Calculated properties

1. Mn3ZnC (space group Pm-3m), -1.2% biaxial strain in the (110) plane: r²SCAN electronic density of states near the Fermi level (within about 0.2 eV) 0.381 states/eV per atom, DOS spin polarization near EF -13.97 %, highest spin moment of any atom 3.173 μ_B, strain energy 3.234 meV per atom, mean in-plane stress (negative in compression) -3.615 GPa [measured: unstrained Mn3ZnC (cubic, Pm-3m): ordered moment = 1.6 μB (for Mn, ferromagnetic cubic phase, between 233 K and 380 K)]
2. Ti2InC (space group R3m): PET-OMat-S (machine-learned potential) lowest ω_opt(Γ) (< 0 if imaginary) 85.78 1/cm
3. Zr2Si (space group I4/mcm, no. 140): PET-OMAD-S (machine-learned potential) elastic constant C44 90.04 GPa, ν_VRH 0.235, longitudinal sound speed in the polycrystalline material 5.834 km s⁻¹, vt (polycrystal) 3.434 km s⁻¹, elastic-constant Debye temperature TD 425.8 K
4. NbTiC2 (space group Pmmn, no. 59): PET-OMAD-S (machine-learned potential) V/N 10.5 Å^3/atom
5. Ir3In (space group Pm-3m): HSE B0 279 GPa
6. BaSi (space group Pnma, no. 62): GGA-PBEsol (remark: doubtful) e-ph coupling constant 0.166, electron mean free path at 300 K 9.839 nm
7. MgAg2Al2 (space group C2/m): r²SCAN (remark: without LO-TO splitting) highest Γ-point phonon frequency 342 1/cm
8. HfZr2NbN4 (space group Pmmm, no. 47): SevenNet-0 (machine-learned potential) lowest ω_opt(Γ) (< 0 if imaginary) -121.1 1/cm
9. Zn3WN4 (space group I-42m, no. 121): GGA-PBEsol (remark: without LO-TO splitting) highest Γ-point phonon frequency 873 1/cm
10. Ni2CuAl3 (space group P-3m1, no. 164): EAM (force field) V/N 13.5 Å^3/atom
11. W2CoIr3 (space group R-3m, no. 166): GGA-PBEsol (remark: not the ground state) V/N 14.3 Å^3/atom
12. BiAsTa2O8 (space group P-1, no. 2): GGA-PBEsol mean electronic dielectric constant ε∞ 5.675, isotropically averaged refractive index n(λ → ∞) 2.382
13. CrB-type WB: TM V/N 10.3 Å^3/atom [measured: WB (I41/amd): volume = 10.27 Å³/atom (diffraction)]
14. HfTiPd2W2 (space group Imm2), +2.25% uniaxial strain along [010], other dimensions held: rev-vdW-DF2 electronic density of states near the Fermi level (within about 0.2 eV) 1.144 states/eV per atom, strain energy 8.497 meV per atom, applied uniaxial stress (σ > 0 for tension) 6.717 GPa
15. antiperovskite Sr3NSb (space group Pm-3m), -2% biaxial strain in the (001) plane: HSE calculated minimum direct band gap 0.808 eV [measured: Sr3NSb (Pm-3m): optical gap = 1.15 eV (at an unstated temperature, by diffuse reflectance, on a powder)]
16. CsHS (space group P21/m, no. 11): r²SCAN (remark: without LO-TO splitting) highest Γ-point phonon frequency 2662 1/cm
17. Hf2OS (space group P63/mmc, no. 194): PBEsol+SOC electronic density of states near the Fermi level (within about 0.2 eV) 0.363 states/eV per atom
18. Ca3Cd2As4 (space group C2/m, no. 12): HSE V/N 24.4 Å^3/atom
19. Nb2Co (space group I4/mcm, no. 140): r²SCAN electronic density of states near the Fermi level (within about 0.2 eV) 0.862 states/eV per atom
20. Ba2PtAu (space group Amm2), at 6 GPa: GGA-PBEsol V/N 26.8 Å^3/atom
21. Ag2CuAl (space group P4mm): r²SCAN ρab (phonon-limited, 300 K) 5.369 uOhm cm, phonon-limited resistivity along the c axis at 300 K 6.319 uOhm cm, e-ph coupling constant 0.274, electron mean free path at 300 K 18.71 nm
22. MgCd2S3 (space group P3m1, no. 156), (0001) in-plane biaxial strain of -3%: DFT-LDA V/N 22.6 Å^3/atom
23. CdZnSi2Sb4 (space group I-4, no. 82): SevenNet-l3i5 (machine-learned potential) elastic constant C44 18.65 GPa, Γ-point frequency of the computational cell's topmost phonon branch 301.9 1/cm, ν_VRH 0.334, longitudinal sound speed in the polycrystalline material 3.438 km s⁻¹, vt (polycrystal) 1.716 km s⁻¹, elastic-constant Debye temperature TD 185.3 K
24. CaZrCo2 (space group P4/mmm, no. 123): PBEsol+SOC magnetic moment per atom 0.14 μ_B/atom
25. SnGeS4 (space group P-42c, no. 112), in the SnGeSe4 lattice: GGA-PBEsol ⟨dNN⟩ 2.288 Å, mean bond length between the S site and its 2 nearest neighbours 2.356 Å
26. BaNiZnF6 (space group P312, no. 149): r²SCAN formation enthalpy -3.01 eV/atom
27. Ca2OTe (space group I-42d, no. 122): GGA-PBEsol harmonic mean of the directional hole effective masses 1.790 m_0
28. AgIn2Ga3S4Se4 (space group P2, no. 3): GGA-PBEsol G_VRH 17.43 GPa, Hill-averaged Young's modulus 45.17 GPa, Γ-point frequency of the computational cell's topmost phonon branch 330.3 1/cm, ΔH_mix relative to AgIn5S4Se4 (P-42m) and AgGa5S4Se4 (P-42m) 8.090 meV per atom, ν_VRH 0.296, longitudinal sound speed in the polycrystalline material 3.508 km s⁻¹
29. Ga7AlAs7P (space group R3m, no. 160): PET-MAD-S 1.6+D3(BJ) (machine-learned potential) (remark: without LO-TO splitting) highest Γ-point phonon frequency 382 1/cm
30. MgAl2O4 (space group Imma), on the lattice of MgGa2O4: MN12-SX calculated minimum direct band gap 6.228 eV
31. CaCo2Si2 (space group I4/mmm, no. 139), (001) in-plane biaxial strain of -2.4%: HSE electronic density of states near the Fermi level (within about 0.2 eV) 0.218 states/eV per atom, strain energy 15.89 meV per atom, mean in-plane stress (negative in compression) -7.412 GPa
32. Hf2PdAl3 (space group R-3m, no. 166): GGA-PBEsol electron-phonon resistivity at 300 K 35.9 uOhm cm